In the lab, CsPbBr3 (Pnma) shows a hole mass of 0.24 m_e (single crystal, angle-resolved photoelectron spectroscopy).
Q: What does DFT (LDA) give for cubic caesium lead bromide (space group Pm-3m, No. 221)?
A: The harmonic average of the effective mass of holes over crystal directions is 0.107 m_0.

Q: What does DFT (PBEsol) give for Y5Pt2Bi (space group I4/mcm, No. 140)?
A: The formation enthalpy is -0.94 eV per atom.